crystal & symmetry & case & functional & remark & result & measured \\
\hline
monoclinic ZnCd3Hg4Te8 & Cm & - & Stillinger-Weber (force field) & - & shear modulus (Hill average) 17.23 GPa; Young's modulus (Hill average) 45.70 GPa; highest zone-centre vibration of the computed cell 252.4 cm⁻¹; energy of mixing from CdHgTe2 and ZnHgTe2 in the P3m1 structure 1.945 meV/atom; Poisson's ratio (Hill average) 0.326; longitudinal speed of sound in a polycrystal 3.094 km/s & - \\
tetragonal Ti2FeRuAl4 & P-4m2 & - & r2SCAN & - & energy of mixing from TiRuAl2 and TiFeAl2 in the F-43m structure 2.876 meV/atom & - \\
tetragonal Fe6GaAl & P4/mmm & Ge_Al defect, 1 in 4 & r2SCAN & - & substitution energy 0.38 eV & - \\
orthorhombic MgSnO2 & Aem2 & Cu_i[0] defect, 32-atom cell & HSE06+D3(BJ) & - & theoretical widest gap near the Fermi level 1.099 eV; theoretical gap between filled and empty levels 0.000 eV & - \\
beta1-trinickel silicide & - & Cr_Si defect, 1 in 8 & r2SCAN & doubtful & substitution energy 2.16 eV & - \\
CuAlTe2 & I-42d & Cr substituting for Al, 1 in 8 & PBEsol & - & theoretical widest gap near the Fermi level 0.606 eV; theoretical gap between filled and empty levels 0.000 eV & undoped CuAlTe2 (I-42d): band gap 2.06 eV \\
orthorhombic Ca3InNSb2 & Immm & Si_Sb defect, 1 in 10 & r2SCAN+SOC & doubtful: it includes the strain energy of another functional's geometry & substitution energy 2.14 eV & - \\
Mg3Y3PdCuAl & P3 & - & r2SCAN & - & lattice constant a 7.559 Å; lattice constant c 4.046 Å & - \\
NiCuSn2 & Pmma & neutral Cu vacancy, 32-atom cell & r2SCAN & - & mean outward shift of the defect site's first shell of neighbours -0.034 Å; largest shift of a host atom 0.229 Å & - \\
cubic RbMgBO3 & P213 & Li_i[0] defect, 24-atom cell & LDA & - & theoretical widest gap near the Fermi level 3.660 eV; theoretical gap between filled and empty levels 0.000 eV & - \\
monoclinic W3Mo8 & C2/m & Re_Mo defect (site 4 of 4), 1 in 24 & r2SCAN+SOC & - & density of states within about 0.4 eV of the Fermi level 0.560 states/eV per atom & - \\
Nb6MoRu & I4/mmm & (100) surface, 6.8 Å film & r2SCAN & - & mean distance to the nearest neighbour 2.732 Å; distance between the film's outermost nuclei 4.636 Å; shortest distance between two atoms 2.618 Å & - \\
LiSrP & P63/mmc & (11-20) surface, 6.5 Å film & HSE06 & - & theoretical band gap 1.12 eV & - \\
tetragonal TiNb2Ru3 & P4/mmm & (110) surface, 10.7 Å film & MS0 & - & density of states within about 0.2 eV of the Fermi level 0.809 states/eV per atom & - \\
monoclinic Ba6IrO2 & C2/m & Sr_Ba defect (next to 3 O), 1 in 18 & PBEsol & - & substitution energy 0.00 eV & - \\
monoclinic Sr2SiF8 & C2/m & (001) surface, 13.1 Å film & r2SCAN & - & surface energy 0.60 J/m² & - \\
trigonal Ta2W2S7Te & P3m1 & V_S[0] defect (site 5 of 7), 36-atom cell & r2SCAN+D3(BJ) & - & density of states within about 0.4 eV of the Fermi level 0.293 states/eV per atom & - \\
trigonal Cd5HgS2Se4 & P3 & - & PBEsol & - & energy of formation -0.52 eV per atom & - \\
tetragonal PbB2Se4 & I422 & P_Se defect, 1 in 16 & r2SCAN & - & substitution energy 1.57 eV & - \\
monoclinic YBiO3 & C2/c & Sn_Bi defect, 1 in 8 & r2SCAN & - & lattice constant a 10.40 Å; lattice constant b 6.201 Å; lattice constant c 10.63 Å; mean distance from the doped site to its 3 nearest neighbours 2.064 Å; change in volume per atom -0.969 % & - \\
Ba3CaMg2 & P4/mmm & (101) surface, 8.2 Å film & r2SCAN & - & mean distance to the nearest neighbour 3.683 Å; distance between the film's outermost nuclei 6.941 Å; shortest distance between two atoms 3.636 Å & - \\
rhombohedral Rb2MoWBr12 & R-3m & - & r2SCAN & doubtful: the cells may be in different spin or electronic states, so their differences needn't come from the stated change & energy of mixing from RbWBr6 and RbMoBr6 in the R-3m structure -20.10 meV/atom & - \\
tetragonal TiVW & P4/nmm & (100) surface, 10.8 Å film & PBEsol & - & work function 3.90 eV & - \\
Fe3Co2Ni3 & P4mm & (110) surface, 3.4 Å film & r2SCAN & - & density of states within about 0.2 eV of the Fermi level 0.878 states/eV per atom; spin polarisation near the Fermi level -63.46 %; largest spin moment on one atom 3.245 μB & - \\